| Compound | Space group | System | Functional | Remark | Volume per atom [Å³ per atom] | experiment |
|---|---|---|---|---|---|---|
| MnNi6Zn | #187 | -2.4% axial strain in the [1-100] direction | MACE-MPA-0 (machine-learned potential) | - | 11.4 | - |
| Ta2Ir2Zn | #127 | - | MACE-MPA-0 (machine-learned potential) | - | 17.0 | - |
| iron carbodiimide (FeCN2) | #63 | - | SevenNet-l3i5 (machine-learned potential) | doubtful | 10.5 | FeCN2 (P63/mmc): volume = 10.87 Å³/atom (293 K, diffraction) |
| ZrTaGa4 | #191 | - | r2SCAN+SOC | - | 16.7 | - |
| HfTaTi2O8 | #12 | - | DFT-r2SCAN | - | 11.4 | - |
| NbMo2Se4Te2 | #187 | - | SCAN+rVV10 | - | 23.1 | - |
| LaPdSn4 | #63 | - | DFT-r2SCAN | - | 25.8 | - |
| COTe | R3m | +2% uniaxial strain along [11-20] | rVV10 | - | 26.5 | - |
| MgAuAs | #194 | - | PET-OMat-S (machine-learned potential) | - | 20.1 | - |
| indium bismuthide (InBi) | #123 | at 4 GPa | DFT-PBEsol | - | 26.7 | InBi (P4/nmm) at ambient pressure: volume = 29.88 Å³/atom (diffraction) |
| HfSn2ZrS8 | C2/m | - | rMS-RPBEl | - | 24.6 | - |
| CsNaOsO4 | #82 | - | SOGGA11-X | - | 23.7 | - |